DFT results

Calculations on V6RhSi in Pm-3 with r2SCAN yield a cell volume per atom of 13.1 A^3/atom. With r2SCAN+rVV10, we obtain for LaBN2 in R-3c a formation energy from the elements of -1.60 eV/atom. Calculations on K2AuO in Pnnm with r2SCAN yield a cell volume per atom of 23.7 A^3/atom. Calculations on scheelite-type barium tungsten oxide in I4_1/a with PBE yield a crystallographic density Dx of 6.14 g cm⁻³, an E_compound − E_competing phases of -123 meV/atom and an atomisation energy per atom of 6.48 eV/atom. In experiments on it, the density is 6.4 g/cm³ (tetragonal). With r2SCAN, we obtain for Na2MnSe3 in C2/m a crystallographic density Dx of 4.26 g cm⁻³, an E_compound − E_competing phases of 13 meV/atom and an atomisation energy per atom of 3.15 eV/atom. Calculations on YIn2 in Imma with r2SCAN yield a net spin moment of 0.00 μB per atom. With r2SCAN, we obtain for Cs3FeO3 in P-62m a net spin moment of 0.00 μB per atom. With r2SCAN, we obtain for Mg2NiZn in C2/m a crystallographic density Dx of 4.39 g cm⁻³, an E_compound − E_competing phases of 79 meV/atom, an atomisation energy per atom of 2.50 eV/atom and a Fermi-level density of states of 0.46 per eV per atom. Calculations on beryllium polyphosphate in C2 with PBE0 yield a cell volume per atom of 11.3 A^3/atom. In experiments on BeP2O6 (P21/c), the volume is 11.51 Å³/atom (diffraction). With r2SCAN, we obtain for TiV2GeSi in I4/mmm a crystallographic density Dx of 5.94 g cm⁻³, an atomisation energy per atom of 5.03 eV/atom and a Fermi-level density of states of 0.42 per eV per atom. Calculations on Nb5S2 in I4/mmm (spin-unpolarized) with r2SCAN+rVV10 yield a cell volume per atom of 17.1 A^3/atom. With r2SCAN, we obtain for LiInSn2 in P42/ncm a net spin moment of 0.00 μB per atom.